Within HSE06 hybrid DFT, Pt₅InGe (space group P4/mmm, No. 123) ((001) biaxial strain, ε = -1.5%) is found to have a V/N of 16.0 Å3/atom. Within r²SCAN+SOC, SrAgIn (space group P6̄2m, No. 189) is found to have a mean density of states in a window of roughly ±0.2 eV centred on E_F of 0.578 states/eV per atom. Within GGA-PBEsol, MnNi₂Al (space group P4/mmm, No. 123) is found to have a V/N of 11.7 Å3/atom. Within GW (G0W0@HSE06), B₄BiAsSb₂ (space group Amm2, No. 38) ((001) biaxial strain, ε = +1.6%) is found to have an onset of the high-absorption region (α ≥ 10/μm) of 2.991 eV, an optical reflectance for 589 nm light of 31.90 %, a 589 nm refractive index of 3.594, an extinction coefficient at 589 nm of 0.069, a 193 nm refractive index of 2.198 and an extinction coefficient at 193 nm of 3.181. Ta₂IrNi₈ (space group C2/m, No. 12) ((001) biaxial strain, ε = -0.75%) was studied in r²SCAN+rVV10, where its mean density of states in a window of roughly ±0.4 eV centred on E_F equals 0.971 states/eV per atom. Within HSE06 hybrid DFT, Mg2PbCl6 (space group P-31m) (+1.5% biaxial strain in the (0001) plane) (remark: doubtful) is found to have a direction-averaged hole mass m_h (harmonic mean) of 0.972 m₀. Hf₂Zr₆ON (space group P4/mmm, No. 123) (P4/mmm-type order, 67% pairs of dissimilar atoms) was studied in GGA-PBEsol, where its mean density of states in a window of roughly ±0.4 eV centred on E_F equals 0.802 states/eV per atom and its energy relative to the ordered Fm3̄m structure equals 2.288 meV per atom. Within LDA (VWN), TiSHCl (space group R3m, No. 160) ((0001) biaxial strain, ε = +1.6%) is found to have a theoretical smallest valence-to-conduction band gap at the same k-point of 1.254 eV. Within GGA-PBEsol, TaGe₂ (space group I4/mmm, No. 139) is found to have a V/N of 15.9 Å3/atom. In the lab, TaGe2 (P6222) shows a volume of 15.79 Å³/atom (diffraction). WMoRuCo₅ (space group C2, No. 5) was studied in HISS (remark: doubtful: it includes the strain energy of another functional's geometry), where its energy relative to the ordered Amm2 structure equals -3.765 meV per atom. Hf2RuAl3 (space group P63/mmc) (+3.6% uniaxial strain along [11-20], other dimensions held) was studied in HSE06 hybrid DFT, where its mean density of states in a window of roughly ±0.4 eV centred on E_F equals 0.539 states/eV per atom, its strain energy equals 15.40 meV per atom and its σ_uniaxial (tensile > 0) equals 8.054 GPa. 4H-SnS₂ (space group P6₃mc, No. 186) was studied in rev-vdW-DF2, where its onset of the high-absorption region (α ≥ 10/μm) equals 2.053 eV, its optical reflectance for 589 nm light equals 32.81 %, its 589 nm refractive index equals 3.600, its extinction coefficient at 589 nm equals 0.521, its 193 nm refractive index equals 1.913 and its extinction coefficient at 193 nm equals 2.826. In experiments on SnS2 (P-3m1), the refractive index is 2.16 (along c).